First-principles data

AsIn3P2 (Imm2, no. 44), (010) face, thickness t = 6.3 Å; HSE06@PBE; calculated band gap 1.04 eV
wurtzite AlN (P63mc), (10-10) surface, 10.8 Å film; HSE06+D3(BJ); calculated band gap 3.85 eV [measured: bulk AlN (wurtzite, P63mc): band gap 6.0 eV (300 K)]
CsGaS2-mC16 (C2/c); hybrid DFT (HSE06); calculated band gap 4.12 eV
CdCl2 (R-3m, no. 166), two-dimensional crystal, number of layers: 1; PBEsol+D3(BJ); calculated band gap 4.27 eV [measured: bulk CdCl2 (R-3m): band gap 6.4 eV (single crystal, near-normal-incidence reflectance)]
ordered Zr0.25Hf0.75O2 (C222, no. 21); PBE+U; calculated band gap 4.13 eV
Ag2Br3Li (Cmmm, no. 65), (010) face, thickness t = 8.4 Å; DFT (PBE); calculated band gap 0.97 eV
ZrSnS4 (P2/m), sheet, 3 layers; B3LYP; calculated band gap 1.37 eV
In2NP (P3m1), (11-20) surface, 3.9 Å film; hybrid DFT (HSE06); calculated band gap 2.44 eV